With SevenNet-0 (machine-learned potential), we obtain for VW2MoC4 [Pmm2, orthorhombic] a bulk elastic modulus of 351 GPa. With PBEsol, we obtain for Li5Zr2 [R-3m] a bulk elastic modulus of 26 GPa. With PBEsol, we obtain for ordered Cd0.5Zn0.5O [R3m, rhombohedral] a bulk elastic modulus of 117 GPa. With PBEsol, we obtain for GaBP2 [R3m, rhombohedral] (uniaxial strain ε = +3% along [11-20]) a bulk elastic modulus of 104 GPa. With PBEsol, we obtain for WV2 [Fd-3m, cubic] a bulk elastic modulus of 251 GPa. With PBEsol, we obtain for BeHgS2 [R3m, rhombohedral] a bulk elastic modulus of 70 GPa. With PBEsol, we obtain for LuAsO4 [I41/amd, tetragonal] a bulk elastic modulus of 147 GPa. With PET-OMAD-S (machine-learned potential), we obtain for Mo2CSi [P-6m2] a bulk elastic modulus of 254 GPa. Calculations on HgZn2Te3 [I-4m2, tetragonal] with PBEsol yield a bulk elastic modulus of 47 GPa. Calculations on AlB2-type NbB2 (external pressure of 8 GPa) with PET-OMAD-S (machine-learned potential) yield a bulk elastic modulus of 261 GPa. In experiments on TiAl3 (I4/mmm), the bulk modulus is 97 GPa (ultrasonic pulse echo). Calculations on D022 TiAl3 with PBEsol yield a bulk elastic modulus of 112 GPa. When PbSe (Fm-3m) is measured, the bulk modulus is 54.1 GPa. Calculations on rock-salt PbSe [Fm-3m] with PBE yield a bulk elastic modulus of 47 GPa. With PBEsol, we obtain for TiTaNbAl5 [P4/mmm] a bulk elastic modulus of 132 GPa. Calculations on L12 LuAl3 with PBEsol yield a bulk elastic modulus of 87 GPa. With PBEsol, we obtain for Ga3As2Sb [I-4m2, tetragonal] a bulk elastic modulus of 61 GPa. Calculations on ordered In0.5Al0.5N [R-3m, rhombohedral] with PBEsol yield a bulk elastic modulus of 215 GPa.